First-principles data

MnP-type PtGe; PET-OMat-S (machine-learned potential); mean atomic volume: 16.8 Å3/atom [lab value: volume = 16.14 Å³/atom (diffraction)]